Computed values

At the r2SCAN level, MnAl (manganese aluminum) [P4/mmm] (uniaxial strain ∥ [110]: -1.5%) shows an atomic volume of 13.4 Å³ per atom. At the PET-OMat-S (machine-learned potential) level, FeCo4Ni4 [I4/mmm] shows an atomic volume of 10.9 Å³ per atom. At the PET-OMAD-S (machine-learned potential) level, Sn<sub>4</sub>CdSe<sub>5</sub> [I4/m] ((001) in-plane biaxial strain of -1.5%) shows an atomic volume of 24.9 Å³ per atom. According to PBEsol, powellite (calcium molybdenum oxide) ((001) in-plane biaxial strain of +2%) has an atomic volume of 13.1 Å³ per atom. Experiment gives unstrained CaMoO4 (I41/a) a volume of 12.98 Å³/atom (diffraction). According to PBEsol, RhLaP [P6<sub>3</sub>/mmc] has an atomic volume of 20.0 Å³ per atom. At the r2SCAN level, Ga2In3N5 [I4/mmm] shows an atomic volume of 11.5 Å³ per atom. At the PET-OMat-S+D3(BJ) (machine-learned potential) level, C<sub>4</sub>H<sub>20</sub>Cl<sub>6</sub>Ir<sub>2</sub>O<sub>6</sub> [P-1] (uniaxial strain ∥ [100]: -1.5%) shows an atomic volume of 10.9 Å³ per atom. According to HSE06, Rb2O8IBr [I-4m2] has an atomic volume of 20.0 Å³ per atom. According to PBEsol, Co<sub>2</sub>NiGe<sub>2</sub> [P4/mbm] has an atomic volume of 11.8 Å³ per atom. At the MACE-MPA-0 (machine-learned potential) level, Sn<sub>2</sub>TiIn<sub>3</sub>O<sub>6</sub> [C2/c] shows an atomic volume of 15.8 Å³ per atom. At the HSE06 level, Ni<sub>7</sub>Ge<sub>3</sub>Si [P-6m2] shows an atomic volume of 11.8 Å³ per atom. According to AM05, Ru2NiAl3 [P4/mmm] has an atomic volume of 12.7 Å³ per atom.